{"compound": "PoBiBr", "space_group": "P3m1", "system": "+3% uniaxial strain along [11-20]", "method": "rev-vdW-DF2", "cell volume per atom [Å³ per atom]": 36}
{"compound": "PbH3BrClF", "space_group": "Pnma", "system": "at 2 GPa", "method": "rVV10", "harmonic mean of the directional hole effective masses [m_e]": 1.079}
{"compound": "Ti2CoNiSi2", "space_group": "R3m", "method": "OFR2", "cell volume per atom [Å³ per atom]": 14}
{"compound": "In4SnS4", "space_group": "Pa-3, cubic", "system": "on the lattice of In4SnSe4", "method": "BEEF-vdW", "electron effective mass [m_e]": 0.14}
{"compound": "CsO2Cl", "space_group": "Cmcm", "system": "-3% biaxial strain in the (100) plane", "method": "DFT-HSE06", "computed E_gap [eV]": 4.3}
{"compound": "Sc3CuO", "space_group": "Cmcm, orthorhombic", "system": "+2% uniaxial strain along [100], other dimensions held", "method": "PET-OMat-S (machine-learned potential)", "ΔE vs. the undeformed cell [meV/atom]": 3.006, "tension-positive uniaxial stress [GPa]": 2.861}
{"compound": "BaAuBiS3", "space_group": "P2_1/m, monoclinic", "method": "MACE-MPA-0 (machine-learned potential)", "shear modulus (VRH average) [GPa]": 16.62, "polycrystalline Young's modulus (Hill) [GPa]": 44.41, "ν (Hill average)": 0.336, "polycrystalline P-wave velocity [km s⁻¹]": 3.162, "speed of sound (shear waves, polycrystal) [km s⁻¹]": 1.572, "θD^el [K]": 176.6}
{"compound": "Cu2CoAl3", "space_group": "P4/mmm, tetragonal", "method": "PBEsol+DMFT", "maximum PM-phase persistent d-shell moment [Bohr magnetons]": 0.302, "instantaneous d-shell moment (maximum over sites) [Bohr magnetons]": 1.319, "effective mass enhancement": 1.434}
{"compound": "Nb7Ge", "space_group": "I4/mmm, tetragonal", "system": "+3% uniaxial strain along [110]", "method": "DFT-r2SCAN", "computed E_gap [eV]": 0.0}
{"compound": "Ti4AuAl3", "space_group": "P4/mmm, tetragonal", "method": "DFT-PBEsol", "remark": "without LO-TO splitting", "highest Γ-point phonon frequency [cm^-1]": 318}
{"compound": "Fe2CoPd3Ni2", "space_group": "R3m, rhombohedral", "method": "DFT-PBEsol", "N(E) within ~0.2 eV of EF [states/eV per atom]": 1.005, "spin polarization P close to the Fermi level [%]": -59.62, "maximum spin magnetic moment on a single atom [Bohr magnetons]": 2.826}
{"compound": "T′-phase lanthanum cuprate", "system": "+0.8% biaxial strain in the (100) plane", "method": "PBEsol+DMFT", "maximum PM-phase persistent d-shell moment [Bohr magnetons]": 0.148, "instantaneous d-shell moment (maximum over sites) [Bohr magnetons]": 0.725, "effective mass enhancement": 1.434}
{"compound": "Au2Ag2Ga", "space_group": "C2/c, monoclinic", "method": "DFT-PBEsol", "N(E) within ~0.2 eV of EF [states/eV per atom]": 0.312}
{"compound": "CoCu3Pt4", "space_group": "P4/mmm, tetragonal", "method": "EAM (force field)", "cell volume per atom [Å³ per atom]": 13}
{"compound": "NiAgPd2Au2", "space_group": "P3m1, trigonal", "method": "DFT (LDA)", "net magnetization [μB/atom]": 0.0}
{"compound": "Sb6MoO12", "space_group": "R-3, rhombohedral", "method": "PBEsol0", "bulk modulus [GPa]": 26}
{"compound": "Mg2VPN4", "space_group": "Fmm2, orthorhombic", "method": "PBEsol+DMFT", "computed E_gap [eV]": 0.6}
{"compound": "MnP-type PdSi", "space_group": "Pnma", "system": "+1.5% uniaxial strain along [010]", "method": "DFT-r2SCAN", "cell volume per atom [Å³ per atom]": 15, "measured": "unstrained PdSi (Pnma): volume 14.65 Å³/atom (diffraction)"}
{"compound": "Mo4Te5S3", "space_group": "Cm", "system": "+3% shear strain between [001] and [010]", "method": "r²SCAN+rVV10", "ΔE vs. the undeformed cell [meV/atom]": 3.855, "shearing stress (τ) [GPa]": 1.793}
{"compound": "MgSc2TiO", "space_group": "P4/mmm, tetragonal", "system": "on the lattice of MgSc2ZrO", "method": "vdW-DF-C09", "N(E) within ~0.2 eV of EF [states/eV per atom]": 0.787}
{"compound": "AgH2OCl", "space_group": "Pmma, orthorhombic", "system": "+2% biaxial strain in the (001) plane, other dimensions held", "method": "DD-r²SCANH", "computed minimum direct band gap [eV]": 4.322, "median of the energy distribution of optical transitions [eV]": 11.90}
{"compound": "ZnAl4As4Te", "space_group": "R3m, rhombohedral", "system": "on the lattice of ZnAl4As4Se", "method": "DFT-HSE06", "computed minimum direct band gap [eV]": 2.341, "shear modulus (VRH average) [GPa]": 39.65, "polycrystalline Young's modulus (Hill) [GPa]": 102.6, "C11 [GPa]": 144.5, "C12 [GPa]": 56.15, "C13 [GPa]": 48.22}
{"compound": "CsZnP", "space_group": "P-6m2, hexagonal", "method": "optB88-vdW", "cell volume per atom [Å³ per atom]": 28}
{"compound": "Cd6SSeTe4", "space_group": "Cm", "method": "MACE-MPA-0 (machine-learned potential)", "bulk modulus [GPa]": 22}